rock-salt CaS, +0.8% biaxial strain in the (001) plane by GW (G0W0@PBE) -> calculated VBM–CBM gap 4.08 eV [experimental value: unstrained CaS (Fm-3m): band gap 4.5 eV]
CaCd2As2 (P-3m1) by PBE0@PBE -> calculated VBM–CBM gap 1.64 eV
LiC (Immm), at 8 GPa by HSE06@PBE -> calculated VBM–CBM gap 4.22 eV
zinc-blende AlAs (F-43m, no. 216) by GGA-PBEsol -> calculated VBM–CBM gap 1.34 eV [experimental value: band gap 2.16 eV (298 K)]
GaAl₂N₃ (I4/mmm, no. 139), -0.75% biaxial strain in the (100) plane by PBE0@PBE -> calculated VBM–CBM gap 4.77 eV [experimental value: GaAl2N3 (alloy, P63mc): band gap 4.87 eV (film, optical transmittance and reflectance)]
2H-AlAuO2 (P63/mmc) by HSE -> calculated VBM–CBM gap 1.82 eV
ZnSiN₂ (R3m, no. 160), +1.5% biaxial strain in the (0001) plane by HSE06@PBE -> calculated VBM–CBM gap 2.03 eV
Ta₃Mo (P4/mmm, no. 123) by GGA-PBE -> calculated VBM–CBM gap 0.00 eV
AlB2-type TaB2 (P6/mmm) by RPBE -> calculated VBM–CBM gap 0.00 eV [experimental value: band gap 0 eV (metallic, no gap)]
hexagonal diamond Si (P6₃/mmc, no. 194) by HSE -> calculated VBM–CBM gap 0.98 eV [experimental value: band gap 1.2 eV (4-layer polytype, optical transmission)]
cubic BAs (F-43m, no. 216), -1.6% biaxial strain in the (111) plane by PBE0 -> calculated VBM–CBM gap 2.44 eV [experimental value: unstrained BAs (zincblende, F-43m): band gap 1.82 eV]
AlBN₂ (P3m1, no. 156), +1.2% biaxial strain in the (10-10) plane by HSE -> calculated VBM–CBM gap 5.35 eV
FeSi-type RuSi by DFT-LDA -> calculated VBM–CBM gap 0.21 eV [experimental value: band gap 0.31 eV (activated resistivity)]
TiAgIn₂ (P3m1, no. 156) by GGA-PBEsol -> calculated VBM–CBM gap 0.00 eV
Ga₂PN (P3m1, no. 156) by GGA-PBEsol -> calculated VBM–CBM gap 0.00 eV
MgGeN₂ (R3m, no. 160) by PBE0@PBE -> calculated VBM–CBM gap 2.12 eV [experimental value: MgGeN2 (Pna21): band gap 4.28 eV (film, optical transmittance)]
TiZrC2 (I41/amd) by WC -> calculated VBM–CBM gap 0.00 eV
ScInN₂ (R3m, no. 160) by HSE -> calculated VBM–CBM gap 2.29 eV
InB₃P₄ (P-43m, no. 215) by HSE -> calculated VBM–CBM gap 0.52 eV
LiF (Fm-3m) by GGA-PBEsol -> calculated VBM–CBM gap 9.09 eV [experimental value: band gap 13.6 eV (direct, at zone centre)]
SrGaGeH (P3m1), on the lattice of BaGaGeH by GGA-PBEsol (remark: doubtful: the gap is so narrow that the bands may be crossed or inverted) -> calculated VBM–CBM gap 0.06 eV
zinc-blende ZnS, -3% uniaxial strain along [001] by TASK -> calculated VBM–CBM gap 3.82 eV [experimental value: unstrained ZnS (sphalerite, F-43m): band gap 3.6 eV (at Γ)]
ScAl2N3 (I-4m2) by DFT-LDA -> calculated VBM–CBM gap 2.33 eV
antifluorite Rb₂S (Fm-3m, no. 225) by PBEsol0 -> calculated VBM–CBM gap 3.58 eV